Calculated properties

Calculations on Mn4AsCl5 (Cmmm) with r2SCAN+U yield a magnetic moment of 0.00 μB per atom.
Calculations on TaNiPt (Ama2) with r²SCAN yield a density of 16.51 g/cm³, an energy above competing phases of 1 meV/atom, a cohesive energy of 6.68 eV/atom and a states at Fermi level of 0.38 per eV per atom.
With r2SCAN+U+rVV10, we obtain for PdV$_{2}$Br$_{4}$Cl$_{2}$ (C2/m) a largest atomic moment of 2.47 μB and a magnetisation of 0.00 T.
Calculations on Sc$_{2}$Cu$_{2}$In (P4/mbm) with r²SCAN yield a volume of 17.9 Å³ per atom.
Calculations on NaMgPd$_{3}$Tl (P$\bar{6}$m2) with r²SCAN yield a magnetic moment of 0.00 μB per atom.
Calculations on pyrite-type silicon(IV) oxide with GGA-PBE yield a magnetic moment of 0.00 μB per atom.
Calculations on SrMn(PO$_{4}$)$_{2}$ (P$\bar{3}$) with r2SCAN+U yield a density of 3.90 g/cm³ and an energy above competing phases of 16 meV/atom.
With r²SCAN, we obtain for Re$_{3}$OsN (P$\bar{6}$m2) a volume of 12.6 Å³ per atom.
Calculations on tetraphosphorus heptaoxide (P2$_{1}$/c) with r2SCAN+rVV10 yield a volume of 13.8 Å³ per atom. As measured, it has a volume of 15.12 Å³/atom (diffraction).
Calculations on (S$_{2}$Cl)(AsF$_{6}$) (P1) with r2SCAN+D4 yield a magnetic moment of 0.00 μB per atom.
With r2SCAN+DMFT on the frontier bands at 600 K, we obtain for BaSrVO$_{4}$ (P4/nmm) (bands: r2scan, kelvin: 600) an instantaneous local moment along one axis by DMFT on the frontier bands of 0.99 μB.
With r²SCAN, we obtain for Rb$_{3}$Pt$_{2}$Au$_{5}$ (Cmmm) a theoretical band gap of 0.00 eV.
Calculations on Ir$_{2}$AsPS$_{2}$ (P2$_{1}$) with HSE yield a theoretical band gap of 2.51 eV.
With r²SCAN, we obtain for Cs₂ThF₆ (Fm3̄m) a formation energy of -3.70 eV per atom.
Calculations on Sr$_{2}$MgAs$_{2}$ (Cmc2$_{1}$) with r2SCAN+rVV10 yield a formation energy of -1.28 eV per atom.
Calculations on Ag$_{2}$CoI$_{4}$ (I$\bar{4}$2m) with r2SCAN+U+rVV10 yield a spin polarisation of a current along its best direction of 0.0 %, a largest altermagnetic splitting of 0.00 eV and a mean altermagnetic splitting of 0.000 eV.